DFT results

According to DFT-r2SCAN, NaZnP in P6$_3$/mmc has an elastic shear modulus of 32 GPa and a Young's modulus of 78 GPa.
At the DFT-r2SCAN level, HfTaC$_2$ in R$\bar{3}$m (partner: TiN(001), face: (1 0 4)) shows an adhesion energy per unit area on TiN(001) from r2SCAN DFT of 2.99 J/m^2.
At the r²SCAN+rVV10 level, Rb2Cu2ZrTe4 in C222 shows a crystallographic density D$_x$ of 5.32 g/cm^3, a formation energy with respect to competing phases of -11 meV per atom and a cohesive energy of the solid of 3.75 eV atom⁻¹.
At the DFT-r2SCAN level, K$_2$ZrO$_3$ in Pnma shows a crystallographic density D$_x$ of 3.38 g/cm^3, a formation energy with respect to competing phases of 6 meV per atom and a cohesive energy of the solid of 5.33 eV atom⁻¹. As measured, it has a density of 3.3 g/cm³ (single crystal, X-ray density, X-ray diffraction).
According to DFT-PBEsol, Ti8C3N2 in C2/m has a mean atomic volume of 11.8 Å³/atom.
According to DFT-r2SCAN, the (001) surface of CuGa3As2Te2 in P-4m2 (remark: on (001), next to Cu and Te) has a dissociative adsorption barrier of gas-phase H$_2$ (r2SCAN) of 1.678 eV, an E$_{FS}$(H$_2$ dissociation, adjacent fragments, r²SCAN) of 1.62 eV and a r2SCAN transition-state energy for H$_2$ dissociation of 1.68 eV.
At the DFT-r2SCAN level, ScFeGe in P$\bar{6}$2m shows a mean atomic volume of 16.4 Å³/atom.
At the r²SCANh level, pyrochlore Lu$_2$V$_2$O$_7$ in Fd$\bar{3}$m shows an E$_{form}$ of -3.28 eV atom⁻¹.
According to DFT-r2SCAN, P in dilute solid solution in Ti$_5$Sn$_2$N$_3$ in R$\bar{3}$m has an enthalpy of solution of P substituting for N of -0.82 eV, an E$_{sol}$(P_N) at the solubility limit of 1.57 eV and a volume change per P atom substituting for N of 13.0 Å3.
At the r²SCAN+rVV10 level, orthorhombic inverse perovskite Sr$_3$SiO shows a mean atomic volume of 25.3 Å³/atom. Experimentally, Sr3SiO (Pnma) has a volume of 25.54 Å³/atom (diffraction).
According to DFT-HSE06, SrGa$_2$O$_4$ in Pnma has a theoretical band-gap energy of 4.64 eV. Experiment gives SrGa2O4 (phase not stated) an optical gap of 4.7 eV (optical absorption).
According to DFT-r2SCAN, alpha-CdCrO$_4$ has a compression modulus of 59 GPa.